PET-OMat-S (machine-learned potential) run on wurtzite CuCl finished: volume = 20 Å³/atom [measured: volume 21.25 Å³/atom (diffraction)]
PBEsol0 run on Sn2ZrGeS4Se4 [C2], on the lattice of Sn2TiGeS4Se4 finished: calculated minimum direct band gap = 2.927 eV